{"compound": "MnFe4Ni5", "space_group": "P4/m", "system": "(110) surface, 15.6 Å film", "method": "MEAM (force field)", "surface energy per unit area [J m-2]": 2.20}
{"compound": "VMoMn2Co12", "space_group": "No. 44", "method": "PBEsol", "remark": "doubtful: two programs disagree under PBEsol", "DOS within ~0.4 eV of E_F [states/eV per atom]": 1.169, "spin polarisation near the Fermi level [%]": -21.79, "maximum atom-resolved spin moment [μ_B]": 1.888}
{"compound": "Ba2BiTaO6", "space_group": "No. 148", "system": "Mg substitutional on Bi (MgBi), on 1 of 4 sublattice sites", "method": "HSE06", "calculated widest gap in the density of states around E_F [eV]": 3.365, "calculated ε(lowest unoccupied) − ε(highest occupied) [eV]": 0.000, "measured": "Ba2BiTaO6 (R-3): band gap 3.2 eV (film, 40 nm, optical absorption)"}
{"compound": "Zr5Ti2N7", "space_group": "No. 139", "system": "Ta substitutional on Zr (TaZr) (site 2 of 3), 10% Ta-doped", "method": "PBEsol", "DOS within ~0.4 eV of E_F [states/eV per atom]": 0.391}